DFT results

compound & symmetry & case & functional & remark & result & experiment \\
\hline
In2NSb & R-3m & - & PBE & - & average volume per atom 20.8 Å3/atom & - \\
La2 Ni1 O4 & I4/mmm & - & PBEsol & - & crystal density 6.862 g/cm3; nearest-neighbor distance averaged over all atoms 2.177 angstrom; cell parameter a 3.913 angstrom; c lattice constant 12.66 angstrom; average distance from the Ni site to its 4 nearest neighbors 1.957 angstrom & a = 3.855, c = 12.652 Å (K2MgF4 type); La2 Ni1 O4 (Fmmm): density = 7.02 g/cm³ (powder, 298 K, from literature cell parameters, X-ray density) \\
Pb2AsNbO6 & Pmm2 & - & PBE & - & computed bandgap 0.34 eV & - \\
Bi2 Sb2 Se3 Te3 & Pm & - & r2SCAN+rVV10 & - & computed direct band gap 0.295 eV & - \\
C5 Si4 Ti1 & R3m & - & PBE & - & average volume per atom 11.0 Å3/atom & - \\
Mo1 S1 Se1 & - & 2D sheet & PET-OMat-S (machine-learned potential) & without LO-TO splitting & highest phonon wavenumber at q = 0 (without LO–TO splitting) 415 cm⁻¹ & - \\
Co3 Ge1 Ir1 Si3 & R3 & at 1.5 GPa & PBEsol & - & computed bandgap 0.00 eV & - \\
YAl3B2N6 & P3m1 & - & PBE & - & average volume per atom 10.2 Å3/atom & - \\
S1 Se1 Zr1 & P3m1 & - & rev-vdW-DF2 & - & computed direct band gap 1.194 eV & - \\
Al5 Cu3 Pt2 & P4/mmm & -0.75% biaxial strain in the (001) plane & LDA & - & computed bandgap 0.00 eV & - \\
Al6 C10 Hf3 Zr3 & P3m1 & - & PBEsol & - & computed bandgap 0.00 eV & - \\
S2 Sc1 Tl1 & P6$_{3}$/mmc & -1% biaxial strain in the (0001) plane & RPBE & - & computed bandgap 1.03 eV & unstrained S2 Sc1 Tl1 (P63/mmc): band gap = 1.51 eV (optical) \\
V2Ni & Fm-3m & - & PBE & - & computed bandgap 0.00 eV & - \\
C3 Li2 Sn2 & R3m & - & PW91 & - & DOS within ~0.2 eV of E$_{F}$ 0.327 states/eV per atom & - \\
Mg3 O4 Zn1 & R$\bar{3}$m & - & r2SCAN+rVV10 & - & modulus of rigidity (Hill average) 113.8 GPa; Young's modulus (Voigt–Reuss–Hill average) 280.9 GPa; elastic tensor component C$_{11}$ 347.5 GPa; elastic tensor component C$_{12}$ 95.72 GPa; elastic tensor component C$_{13}$ 83.79 GPa & - \\
Hf1 Mo3 N4 & C2/m & +1.2% uniaxial strain along [100] & PBE & - & cell parameter a 12.61 angstrom; length of lattice vector b 2.930 angstrom; c lattice constant 5.015 angstrom; crystal density 10.22 g/cm3; nearest-neighbor distance averaged over all atoms 2.195 angstrom; shortest Mo–X distance (X in the first shell) 2.173 angstrom & - \\